Task: estimate the HSE06 result for C_N (site 3 of 4) in tetragonal HfTi5N6 [No. 123] (1 out of 24).
Answer: density of states N(E) averaged over approximately E_F ± 0.4 eV 0.309 states/eV per atom

Q: What does PBEsol give for Pb_Bi in trigonal Zr6PdBi2 [No. 157] (1 out of 6)?
A: The density of states N(E) averaged over approximately E_F ± 0.4 eV is 0.809 states/eV per atom.

Q: What does r2SCAN give for the (10-10) surface of Hf2IrAl3 [P63/mmc] (9.0 Å film)?
A: The density of states N(E) averaged over approximately E_F ± 0.2 eV is 0.835 states/eV per atom.

Q: What does PET-OMAD-S (machine-learned potential) give for tetragonal MoO3 (molybdic oxide) [No. 129]?
A: The K_0 is 105 GPa.

Q: What does PBEsol give for CaZnAl [C2/m]?
A: The density of states N(E) averaged over approximately E_F ± 0.4 eV is 0.478 states/eV per atom.

Q: What does PET-OMat-S (machine-learned potential) give for neutral V_Zr in tetragonal LaZrPd6 [No. 123] (32-atom cell, chemical potentials of the pure elements)?
A: The E_form is 4.3 eV.

Q: What does HSE06 give for Rh_Ca in scheelite-type calcium molybdenum oxide (1 out of 8)?
A: The cell parameter a is 5.231 Å, the unit cell dimension c is 11.36 Å, the mean dopant–neighbour distance over the 8 closest atoms is 2.423 Å and the change in average atomic volume is -1.206 %.

Q: What does PBEsol give for HfZrPtAu [P4mm]?
A: The theoretical band gap is 0.0 eV.

Q: What does r2SCAN give for the (110) face of orthorhombic RuCo4Ni3 [No. 25] (thickness t = 6.1 Å)?
A: The density of states N(E) averaged over approximately E_F ± 0.2 eV is 0.869 states/eV per atom, the spin polarisation in the vicinity of the Fermi level is -67.73 % and the highest spin moment of any atom is 2.092 μB.

Q: What does rev-vdW-DF2 give for Sn5Ge3O8 [Pmm2]?
A: The electron effective mass m* is 0.28 mₑ.

Q: What does LDA give for monoclinic InGaAl4Se6 [No. 8]?
A: The theoretical band gap is 1.5 eV.

Q: What does optB88-vdW give for tetragonal Fe3Al (triiron aluminide) [No. 123]?
A: The density of states N(E) averaged over approximately E_F ± 0.4 eV is 1.067 states/eV per atom, the spin polarisation in the vicinity of the Fermi level is -13.26 % and the highest spin moment of any atom is 2.282 μB.
Experimentally, Fe3Al (Fm-3m) has an ordered moment of 1.5 μB (for Fe).

Q: What does LDA give for the (100) surface of RbKS [Pnma] (12.2 Å film)?
A: The theoretical band gap is 1.8 eV.

Q: What does HSE06 give for orthorhombic Ga2BN2As [No. 44]?
A: The cell parameter a is 3.262 Å, the lattice constant b is 9.359 Å, the unit cell dimension c is 4.761 Å, the D_calc is 5.785 g/cc, the average nearest-neighbor distance is 1.803 Å and the average nearest-neighbor distance around As (CN = 2) is 2.064 Å.

Task: estimate the HSEsol result for the (100) face of tetragonal Al2BP2As [No. 119] (thickness t = 3.6 Å).
Answer: ionization energy 5.7 eV

Task: estimate the HSE06 result for Hf substituting for V (next to 4 Ti and 4 V) in TiV2Ir [F-43m] (1 in 16).
Answer: energy of substitution 1.2 eV

Task: estimate the HSE06 result for a neutral B vacancy (site 3 of 3) in Mo2Ir3B5 [Imm2] (50-atom cell, from the pure elements) (remark: doubtful: it includes the strain energy of another functional's geometry).
Answer: E_form 2.8 eV

Q: What does r2SCAN+SOC give for Al substituting for Zn (next to 12 Zn) in TaZn7 [Fm-3m] (1 in 28) (remark: doubtful)?
A: The density of states N(E) averaged over approximately E_F ± 0.4 eV is 0.285 states/eV per atom.

Q: What does r2SCAN give for neutral H_i in tetragonal Ni6AuCu2Sn3 [No. 139] (24-atom host supercell)?
A: The density of states N(E) averaged over approximately E_F ± 0.4 eV is 0.497 states/eV per atom.

Task: estimate the r2SCAN result for the (100) face of tetragonal BaNbRhAs2 [No. 119] (thickness t = 6.1 Å).
Answer: electron work function 3.4 eV

Task: estimate the PBEsol result for monoclinic FePt2Ni6 [No. 12].
Answer: volume per atom 12 Å^3/atom

Task: estimate the HISS result for a two-dimensional (2D) nanosheet of Zr2VTe6 (remark: doubtful: this k-mesh is coarse for a metal).
Answer: electron work function 5.2 eV

Task: estimate the PBE0@PBE result for a two-dimensional (2D) nanosheet of monoclinic BiSb3Te6 [No. 6] (1L).
Answer: electron affinity 3.8 eV

Q: What does PET-MAD-S 1.6 (machine-learned potential) give for tetragonal InAlPo2 [No. 140]?
A: The volume per atom is 34 Å^3/atom.